Computed values

AlCuTi2 in P3m1, trigonal | r²SCAN+SOC | volume: 15 Å³ per atom
half-Heusler AsLiZn | DFT (LDA) | volume: 16 Å³ per atom
delta-NW in P-6m2, hexagonal | DFT-r2SCAN | volume: 10 Å³ per atom; vs observed: volume 10.23 Å³/atom (diffraction)
InTe-II, at 8 GPa | DFT-PBEsol | volume: 26 Å³ per atom; vs observed: InTe (Fm-3m) at ambient pressure: volume 29.22 Å³/atom (diffraction)
Zr3WN4 in Pm-3m | DFT-PBEsol | volume: 11 Å³ per atom
P2Rh2Sr in I4/mmm, tetragonal | DFT (LDA) | volume: 17 Å³ per atom
CLi in Immm, orthorhombic, at 8 GPa | DFT-PBEsol | volume: 10 Å³ per atom; vs observed: CLi (Immm) at ambient pressure: volume 11.99 Å³/atom (diffraction)
beta-Li3Sb | RPBE | volume: 18 Å³ per atom; vs observed: volume 17.75 Å³/atom (diffraction)